Formula, Symmetry, System, Method, Remark, Result, experiment
Pb3SSe2, P-3m1, -, WC, -, mean atomic volume 27.4 Å³ per atom, -
CaCoMnGe2, I-4m2, -, GGA-PBEsol, -, cell length a 3.926 Å; cell parameter along the c axis 10.50 Å; ρ_calc 6.141 g/cc; average nearest-neighbor distance 2.503 Å; shortest Co–X distance (X in the first shell) 2.362 Å; longest Co–X distance (X = first-shell neighbor) 2.362 Å, -
La₂Sc₃P₄As, Imm2, (010)-plane biaxial strain: +1.6%, GGA-PBEsol, -, lowest optical phonon frequency at Γ (imaginary shown as negative) 61.10 cm⁻¹, -
CaPb₂I₆, C2/m, -, MS0, -, CBM effective mass 0.46 m0, -
Li₂GaF₅, P4/mmm, -, HISS, without LO-TO splitting, highest optical phonon frequency at Γ 706 cm⁻¹, -
Pd₂In₃, P3̄m1, -, GGA-PBEsol, -, E_f -0.50 eV atom⁻¹, "formation enthalpy = -285 kJ/mol (at 300 K, by direct drop calorimetry)"
MnNiIrPt, Pmmm, -, HSE, -, calculated electronic band gap 0.00 eV, -
SrCuO2, Cmcm, -, GGA-PBEsol, -, total magnetic moment per atom 0.04 μB/atom, -
Cd₂Zr₂Zn, I4/mmm, using the Mg₂Zr₂Zn cell parameters, r²SCAN, -, phonon-induced electrical resistivity parallel to the basal plane at 300 K 26.35 uOhm cm; phonon-limited resistivity along the c axis at 300 K 79.71 uOhm cm; electron-phonon mass enhancement parameter λ 0.496; average distance an electron travels between collisions at 300 K 5.359 nm, -
ScTiAg₈, P4/m, -, OFR2, -, density of states N(E) averaged over approximately EF ± 0.2 eV 0.291 states/eV per atom, -
ordered Hf₀.₅Ti₀.₅O₂, P2₁/m, -, r²SCAN, -, average nearest-neighbor distance at the 7-coordinate Ti site 2.074 Å, -
Ba₂MgH₆, P3̄m1, using the Sr₂MgH₆ cell parameters, HSE, -, average nearest-neighbor distance 2.052 Å; average nearest-neighbor distance at the 12-coordinate Ba site 2.665 Å, -
SiC₂N₄, Pn3̄m, under an applied pressure of 4 GPa, HSE, -, mean atomic volume 20.2 Å³ per atom, -
Sr₆AsN, C2/m, -, r²SCAN, -, average nearest-neighbor distance at the 6-coordinate As site 3.079 Å, -
NiC₂N₂S₂, C2/m, -, r²SCAN+rVV10, -, avg. NN distance (S) 1.643 Å, -
CaGeS₂, Pm, -, GGA-PBEsol, doubtful, hole effective mass mh* harmonically averaged over directions 0.214 m0, -
ordered InP₀.₂Sb₀.₈, R3m, -, GGA-PBEsol, -, bulk elastic modulus 46 GPa, -
C49 TiSi₂, Cmcm, +4.5% axial strain in the [001] direction, GGA-PBEsol, -, density of states N(E) averaged over approximately EF ± 0.2 eV 0.278 states/eV per atom; E(ε) − E(0) 22.18 meV atom⁻¹; tension-positive uniaxial stress 11.15 GPa, -
TiRhAl₂, P6̄m2, using the TiAgAl₂ cell parameters, PET-OMAD-S (machine-learned potential), -, lowest optical phonon frequency at Γ (imaginary shown as negative) 101.0 cm⁻¹, -
Y4FeRuNi2, I4/mmm, "-2.25% biaxial strain in the (110) plane, other dimensions held", r²SCAN+rVV10, -, density of states N(E) averaged over approximately EF ± 0.2 eV 0.378 states/eV per atom; E(ε) − E(0) 15.18 meV atom⁻¹; average in-plane stress (tensile positive) -6.029 GPa, -
ordered Cs₂S₀.₅Se₀.₅, R3̄m, -, PET-OMAD-S+D3(BJ) (machine-learned potential), -, mean atomic volume 42.4 Å³ per atom, -
α-Ga₂O₃, -, (101̄0)-plane biaxial strain: -2.4%, HSE, -, calculated electronic band gap 4.87 eV, "unstrained Ga2O3 (α, corundum, R-3c): band gap = 5.1 eV"
ordered Sc₀.₅Ga₀.₅N, R3̄m, -1% axial strain in the [0001] direction, WC, -, mean atomic volume 10.4 Å³ per atom, -
Sr₂Li₂SiGe, P4mm, -, WC, -, mean atomic volume 24.0 Å³ per atom, -